First-principles data

Measurements on InP (F-43m) find a band gap of 1.29 eV (zincblende, 300 K). indium phosphide was studied in PBE0@PBE, where its computed band gap equals 1.96 eV.

Zr₂CB [P3̄m1] was studied in r2SCAN, where its computed band gap equals 0.00 eV.

TaMoC2 [P-6m2] was studied in r2SCAN, where its computed band gap equals 0.00 eV.

KZnP [P6₃/mmc] was studied in r2SCAN, where its computed band gap equals 1.35 eV.

Within PBEsol, CdZn2O3 [I-4m2] (remark: doubtful: the gap is so narrow that the bands may be crossed or inverted) is found to have a computed band gap of 0.07 eV.

Within GW (G0W0 from PBE), ordered In₀.₂₅Ga₀.₅Al₀.₂₅As [P4̄m2] is found to have a computed band gap of 1.10 eV.

Within HSE06@PBE, B₂AsSb [P4̄m2] ((100)-plane biaxial strain: +3%) is found to have a computed band gap of 1.16 eV.

rock-salt barium telluride [Fm3̄m] was studied in HSE06@PBE, where its computed band gap equals 2.16 eV.

Within r2SCAN, NaYSe2 [R-3m] (-2.4% biaxial strain in the (0001) plane) is found to have a computed band gap of 2.00 eV.

KO3Br [R3m] (at 3 GPa) was studied in r2SCAN, where its computed band gap equals 3.68 eV.

Experiment gives LiGaTe2 (chalcopyrite, I-42d) at ambient pressure a band gap of 2.41 eV (single crystal, 298 K). Within HSE06@PBE, chalcopyrite lithium gallium telluride (pressure: 1 GPa) is found to have a computed band gap of 2.34 eV.

AlBN2 [P3m1] (-2.4% biaxial strain in the (10-10) plane) was studied in AM05, where its computed band gap equals 4.15 eV.

When unstrained Ga (Cmce) is measured, the band gap is 0 eV (a metal, no gap). gallium [Cmce] (+0.5% strain applied along the [100] axis) was studied in PBEsol, where its computed band gap equals 0.00 eV.

Experimentally, BN (cubic, F-43m) at ambient pressure has a band gap of 6.4 eV. Within LDA, boron nitride [F4̄3m] (pressure: 4 GPa) is found to have a computed band gap of 4.37 eV.

rorisite (CaFCl) (+3% (001) biaxial strain, out-of-plane dimension fixed) was studied in LDA, where its computed band gap equals 5.44 eV.

antifluorite lithium telluride (pressure: 1.5 GPa) was studied in WC, where its computed band gap equals 2.69 eV.

Within GW (G0W0 from PBE), TlYSe2 [I4/mcm] is found to have a computed band gap of 2.12 eV.

ScAl₂N₃ [P3m1] was studied in PBEsol, where its computed band gap equals 2.84 eV.

Within optB86b-vdW, HfWRuC [P6̄m2] is found to have a computed band gap of 0.00 eV.

Within PBE, scheelite-type NaO₄I is found to have a computed band gap of 2.15 eV.

Measurements on ZnS (β, F-43m) at ambient pressure find a band gap of 3.6 eV (0 K). zinc-blende ZnS [F-43m] (at 5 GPa) was studied in HSE06@PBE, where its computed band gap equals 3.69 eV.

In the lab, unstrained Li2O (Fm-3m) shows a band gap of 8.0 eV (single crystal). Within HSE06@PBE, alpha-lithium oxide ((001)-plane biaxial strain: -3%) is found to have a computed band gap of 6.71 eV.

Rb₄IF₃ [Pm3̄m] was studied in r²SCAN+D3(BJ), where its computed band gap equals 4.88 eV.

Experiment gives Hf (hcp, P63/mmc) at ambient pressure a band gap of 0 eV (a metal, no gap). hcp Hf [P63/mmc] (at 1 GPa) was studied in PBE, where its computed band gap equals 0.00 eV.

Within GW (G0W0 from PBE), AlBAs₂ [P4̄m2] is found to have a computed band gap of 1.21 eV.

Within vdW-DF-cx, Mo₃TiN₄ [Pm3̄m] is found to have a computed band gap of 0.00 eV.

TaWMo₂ [P2/m] was studied in optB86b-vdW, where its computed band gap equals 0.00 eV.

When GaAs (zincblende, F-43m) at ambient pressure is measured, the band gap is 1.43 eV. Within GW (G0W0 from LDA), zinc-blende GaAs [F-43m] (at 1.5 GPa) is found to have a computed band gap of 1.15 eV.

Experimentally, La (Fm-3m) has a band gap of 0 eV (a metal, no gap). Within r²SCAN+D4, fcc lanthanum [Fm3̄m] is found to have a computed band gap of 0.00 eV.

Experimentally, unstrained SiC (2H, P63mc) has a band gap of 3.2 eV. 2H-silicon carbide [P6₃mc] ((112̄0)-plane biaxial strain: +1.6%) was studied in PBEsol, where its computed band gap equals 2.01 eV.

SrPbF₄ [P4/mmm] was studied in LDA, where its computed band gap equals 4.03 eV.

Within LDA, GaAlAs2 [P3m1] (+3.6% uniaxial strain along [0001]) is found to have a computed band gap of 0.38 eV.